Task: estimate the r²SCAN0 result for tetragonal K2ZnSn2Se6 [P4/ncc].
Answer: V/N 30.6 Å³ per atom
In the lab, it shows a volume of 29.55 Å³/atom (293 K, diffraction).